When trigonal HgZn2SeTe2 [P3m1, trigonal] is calculated with PBEsol+D3(BJ), the volume is 28 Å³/atom. When wurtzite silicon carbide is calculated with PBE, the static permittivity is 11. Measurements on SiC (α, P63mc) find a static permittivity of 9.7 (static (0 Hz)). We ran PBEsol on B1 tantalum carbide and found that its volume is 11 Å³/atom. When it is measured, the volume is 11.04 Å³/atom (diffraction). We ran PET-OMat-S (machine-learned potential) on rhombohedral Mo4AlSe8 [R3m, rhombohedral] (remark: doubtful) and found that its shear modulus (Hill average) is 41.63 GPa, its Young's modulus (Hill average) is 105.3 GPa, its energy relative to the F-43m structure is 0.17 meV/atom, its Poisson's ratio (Hill average) is 0.265, its longitudinal speed of sound in a polycrystal is 4.506 km/s and its transverse speed of sound in a polycrystal is 2.549 km/s. We ran PBE on orthorhombic Cd2ZnS2Se [Imm2, orthorhombic] ((010) biaxial strain, ε∥ = -2.4%, ε⊥ = 0) (remark: without LO-TO splitting) and found that its top optical phonon is 298 cm-1. When tetragonal Li3Br2I [I4/mmm, tetragonal] is calculated with PBEsol, the density is 3.872 g/cm³, the mean distance to the nearest neighbour is 2.673 Å, the lattice constant a is 3.975 Å, the lattice constant c is 16.69 Å and the mean distance from the Li site to its 6 nearest neighbours is 2.802 Å. When monoclinic Sn4S2SeTe [Pm, monoclinic] is calculated with GW (G0W0 from PBEsol), the calculated smallest direct gap is 1.028 eV. We ran PBEsol on monoclinic Te11Se [C2, monoclinic] ((001)-plane biaxial strain: +1%) and found that its mean in-plane stress, positive in tension is 0.644 GPa. We ran PBE+D3(BJ) on Bi6Te5Se [P3m1] (-1% biaxial strain in the (0001) plane) and found that its lattice constant a is 4.344 Å, its lattice constant c is 23.92 Å, its density is 8.372 g/cm³, its mean distance to the nearest neighbour is 3.074 Å, its shortest distance from Bi to its first shell of neighbours is 3.042 Å and its longest distance from Bi to its first shell of neighbours is 3.238 Å. When rhombohedral Mg2Zn5O7 [R3m, rhombohedral] (pressurized to 4 GPa) is calculated with r2SCAN, the volume is 12 Å³/atom. We ran LDA on monoclinic W2Mo2S3Se5 [Pm, monoclinic] ((001)-plane biaxial strain: -2.4%) and found that its calculated smallest direct gap is 0.970 eV. We ran optB88-vdW on orthorhombic Zr2N2ClBr [Pmm2, orthorhombic] and found that its energy of formation is -2.1 eV/atom. We ran MACE-MPA-0 (machine-learned potential) on rhombohedral Mg3Zn4O7 [R3m, rhombohedral] (R3m ordered phase, 43% dissimilar pairs) and found that its energy relative to the R3m order with 29% unlike pairs is -2.872 meV/atom. When hexagonal iron(II) selenide [P63mc, hexagonal] is calculated with LDA, the net moment is 0.6 μB/atom. We ran optB88-vdW on rhombohedral AgAuTcCl6 [R3, rhombohedral] and found that its energy of formation is -0.7 eV/atom. When monoclinic Ge6CoNiAs6 [P21, monoclinic] is calculated with PBE, the energy of formation is -0.1 eV/atom.